Crystal; Space group; expt.; Method; Mean atomic volume [A^3/atom]
ScZrZn3; Cmcm; -; PBEsol; 17.3
Nb1 S8 Sn1 Ti2; C2; -; rVV10; 21.2
As1 Ba2 Li4 P3; Amm2; -; HSE06; 20.2
CsCaMnCl6; C2; -; PBEsol; 32.3
Ag1 O7 Se2 Ta1; Cmcm; volume = 13.96 Å³/atom (293 K, diffraction); r2SCAN+D3(BJ); 13.8
In2 O3 Ti1; Pnma; -; r2SCAN; 17.8
Cd3 S1 Se2; Cc; -; r2SCAN+D3(BJ)-ATM+SOC; 27.3
ZrCoSi; P21/m; -; PBEsol; 14.4
Al1 La1 O5 Si1; C2/c; -; PBEsol+D3; 11.3
titanium monoxide (TiO); Fm3̄m; volume = 9.89 Å³/atom (diffraction); WC; 9.5
Al1 Co1 Nb1; Pnma; -; r2SCAN; 14.3
Cu1 In2 Ni2; P3m1; -; r2SCAN+rVV10; 15.6
Cu2 Sn1 Te3; Cm; -; PBEsol; 27.9
lithium hexafluorogermanate (Li₂GeF₆); P4₂/mnm; Li2GeF6 (P321): volume = 10.48 Å³/atom (diffraction); PBEsol; 10.3
Mo3 S2 Se6 W1; Cm; -; r2SCAN+D3(BJ); 19.9
Hf2Ti2Ni4SiGe3; Cm; -; r2SCAN; 15.4
Al1 In4 P5; I4̄m2; -; LDA; 24.0
Cd3MgS3Se; Pmm2; -; r2SCAN; 25.5
Ce1 Sn1; P6₃/mmc; -; r2SCAN; 33.3
Au2 Pd1 Sn4; P1̄; -; PBEsol; 22.6
In2Ga3P4As; Cm; -; HSE06; 22.9
Ir2 S1 Sb2 Se1; P2₁; -; PBEsol; 19.0
Al1 Cu2 In1 S4; Fmm2; -; PBEsol; 19.3
Ge1 S4 Si1; P2₁; -; PET-MAD-S 1.6+D3(BJ) (machine-learned potential); 23.7